First-principles data

## Bi1 Cs2 F5 O1 (#107), lattice parameters set to Cs2SbOF5 values
evGW0@r2SCAN results
calculated band-gap energy: 5.53 eV

## Ag1 Ga1 Mg2 Te4 (#121)
hybrid DFT (HSE06) results
calculated band-gap energy: 2.12 eV

## HgSb2Se2Cl2 (C2/m), +2.4% biaxial strain in the (001) plane
evGW@r2SCAN results
calculated lowest direct band-gap energy E_dir: 2.061 eV

## SrIn2S2Se2 (Cccm)
PET-MAD-S 1.6+D3(BJ) (machine-learned potential) results
enthalpy of formation: -1.29 eV per atom

## CaRhCoP2 (I-4m2)
PBEsol+SOC results
calculated band-gap energy: 0.00 eV

## Al1 Cu1 Pt2 (#139)
PBEsol+SOC results
density of states within about 0.2 eV of the Fermi energy: 0.241 states/eV per atom

## Al2 Rh1 Ti1 (#99)
DFT (r2SCAN) results
enthalpy of formation: -0.64 eV per atom

## Cd4SSe2Te (P-4m2)
DFT (LDA) results
enthalpy of formation: -0.50 eV per atom

## Al2 Ga1 Ge1 La2 (#187)
hybrid DFT (HSE06) results
V/N: 24.0 Å³ per atom

## Ti2Au3 (C2/m)
EAM (force field) results
V/N: 17.8 Å³ per atom

## Au1 Br6 Cu1 (#148)
hybrid DFT (HSE06) results
V/N: 27.4 Å³ per atom

## F4 K1 Tl3 (#6)
PET-MAD-S 1.6 (machine-learned potential) results
shear modulus (VRH average): 8.37 GPa
Young's modulus (Voigt–Reuss–Hill average): 22.30 GPa
Hill-averaged Poisson ratio: 0.333
aggregate compressional wave velocity V_P: 2.143 km s⁻¹
transverse wave speed c_T in a polycrystalline solid: 1.074 km s⁻¹
elastic Debye temperature θ_D: 130.3 K

## Al2 Se4 Te1 (#87), [110] axis strained uniaxially by -2%
PET-OMAD-S (machine-learned potential) results
V/N: 24.7 Å³ per atom

## Ge1 O4 Zn2 (#121)
SevenNet-0+D3(BJ) (machine-learned potential) results
V/N: 13.4 Å³ per atom
experiment: Ge1 O4 Zn2 (R-3): volume = 13.41 Å³/atom (diffraction)

## ordered Cd0.8Hg0.2Se0.2Te0.8 (#82)
DFT (r2SCAN) results
enthalpy of formation: -0.53 eV per atom

## InGa2AlSb4 (P-42m), +2% biaxial strain in the (001) plane, other dimensions held
r2SCAN+rVV10 results
strain energy: 8.443 meV/atom
average of the two in-plane principal stresses (tension taken as positive): 2.149 GPa

## Rh2 Ta1 (#11)
DFT (LDA) results
V/N: 14.5 Å³ per atom

## Al2 Ba1 Cu2 Mg1 (#164)
hybrid DFT (HSE06) results
V/N: 22.1 Å³ per atom

## Pd1 Si3 Sr1 (#107)
PET-OMAD-S (machine-learned potential) results
enthalpy of formation: -0.61 eV per atom

## ordered In0.75Ga0.25Se0.75S0.25 (#8), [001] axis strained uniaxially by +1%
rVV10 results
remark: doubtful: the gap is so narrow that the bands may be crossed or inverted
calculated band-gap energy: 0.12 eV

## ordered Mg0.8Hg0.2S (#160)
PET-MAD-S 1.6 (machine-learned potential) results
bulk modulus B: 57 GPa

## Fe2 Ni1 Pd1 (#65)
hybrid DFT (HSE06) results
remark: without LO-TO splitting
highest Γ-point phonon frequency: 281 cm^-1

## Cu3Au-type ScIr3
DFT (r2SCAN) results
electron-phonon resistivity at 300 K: 21.4 micro-ohm cm

## Ga2 Hf2 V1 Zn2 Zr1 (#21)
optB88-vdW results
calculated band-gap energy: 0.00 eV

## Br6 Ir1 K1 Rb2 (#225)
hybrid DFT (HSE06) results
ρ: 4.182 g/cc
average nearest-neighbor distance: 2.844 Å
cell parameter a: 11.19 Å
Rb–neighbour distance averaged over the 12 closest atoms: 3.968 Å

## ordered ScP0.25As0.25Sb0.5 (#10)
BEEF-vdW results
enthalpy of formation: -1.13 eV per atom

## CaAl2Te4 (I422)
DFT (PBEsol) results
elastic constant C13: 17.20 GPa
elastic constant C33: 85.94 GPa
elastic constant C44: 20.81 GPa
Hill-averaged Poisson ratio: 0.274

## Mg1 Rh1 Zr1 (#129)
PET-OMat-S (machine-learned potential) results
V/N: 18.4 Å³ per atom

## As1 In3 N1 P1 (#156)
DFT (PBEsol) results
remark: without LO-TO splitting
highest Γ-point phonon frequency: 493 cm^-1

## C3 Ga4 (#166), (0001)-plane biaxial strain: +1.6%
DFT (PBEsol) results
strain energy: 7.611 meV/atom
average of the two in-plane principal stresses (tension taken as positive): 6.023 GPa

## Al2SSe2 (Imm2)
r2SCAN+D4 results
hole effective mass (harmonic mean over directions): 1.227 m₀

## Ge1 Pb1 Se2 Sn2 Te2 (#6), (001)-plane biaxial strain: +0.8%
HISS results
calculated band-gap energy: 0.74 eV